{"compound": "Mg3Hg3Se5Te", "space_group": "P3m1", "method": "DFT-LDA", "average volume per atom [Å³ per atom]": 28.1}
{"compound": "HgN2", "space_group": "C2/m", "method": "DFT (r2SCAN)", "E_f [eV atom⁻¹]": 0.06}
{"compound": "NbS", "space_group": "Pm-3m", "method": "DFT-LDA", "minimum optical phonon frequency ω_min at the Γ point (imaginary modes negative) [cm-1]": -61.71}
{"compound": "scandium sesquiselenide", "space_group": "P-3m1", "method": "r²SCAN+D3(BJ)", "average volume per atom [Å³ per atom]": 24.4}
{"compound": "Ba2Br5", "space_group": "Ibam", "system": "-0.75% biaxial strain in the (001) plane", "method": "DFT (r2SCAN)", "average volume per atom [Å³ per atom]": 32.8}
{"compound": "GaBNSb", "space_group": "P3m1", "method": "DFT (PBEsol)", "elastic tensor component C33 [GPa]": 271.4, "elastic tensor component C44 [GPa]": 45.51, "intraband plasma frequency ω_p (E ∥ ab) [eV]": 3.127, "direction-averaged resistivity scaling figure of merit (ρ_0λ) [10⁻¹⁶ Ω m²]": 38.21, "basal-plane resistivity scaling figure of merit (ρ_0λ) [10⁻¹⁶ Ω m²]": 30.77, "Poisson's ratio (Hill)": 0.255}
{"compound": "Ca2O2BrCl", "space_group": "C2/m", "method": "r²SCAN+D3(BJ)", "crystal density [g/cc]": 3.089, "mean nearest-neighbour distance [Å]": 2.214, "lattice parameter a [Å]": 18.42, "b-axis lattice constant [Å]": 4.401, "lattice parameter c [Å]": 6.228, "lattice parameter β (conventional cell) [degrees]": 104.3}
{"compound": "Mg4SSeTe2", "space_group": "P3m1", "method": "hybrid DFT (HSE06)", "computed band gap [eV]": 2.51}
{"compound": "PtInSn", "space_group": "F-43m", "method": "PET-OMAD-S (machine-learned potential)", "bulk modulus B [GPa]": 97}
{"compound": "Ba2VO4", "space_group": "I4/mmm", "system": "+1% equibiaxial strain in (100)", "method": "PBEsol+SOC", "magnetization M [μB per atom]": 0.11}
{"compound": "beryllium selenide", "space_group": "P-3m1", "method": "rev-vdW-DF2", "remark": "without LO-TO splitting", "highest-frequency Γ mode without LO–TO splitting [cm-1]": 501, "experiment": "BeSe (F-43m): highest zone-centre phonon 501 cm⁻¹ (film, Raman scattering)"}
{"compound": "C2Br4S2", "space_group": "P2_1/c", "system": "lattice parameters set to C2Cl4S2 values", "method": "rVV10", "computed band gap [eV]": 2.08}
{"compound": "ZnO", "space_group": "F-43m", "system": "+1.2% uniaxial strain along [001]", "method": "DFT (r2SCAN)", "computed band gap [eV]": 1.11, "experiment": "unstrained ZnO (zinc blende, F-43m): band gap 3.27 eV"}
{"compound": "bismuth thiobromide", "space_group": "P2_1/m", "method": "DFT-LDA", "average volume per atom [Å³ per atom]": 29.2, "experiment": "BiSBr (Pnma): volume 26.00 Å³/atom (diffraction)"}
{"compound": "NaCdIrH6", "space_group": "F-43m", "system": "under 5 GPa pressure", "method": "DFT (PBEsol)", "average volume per atom [Å³ per atom]": 8.5}
{"compound": "NbPd6Ga", "space_group": "P4/mmm", "method": "DFT (PBEsol)", "E_f [eV atom⁻¹]": -0.52}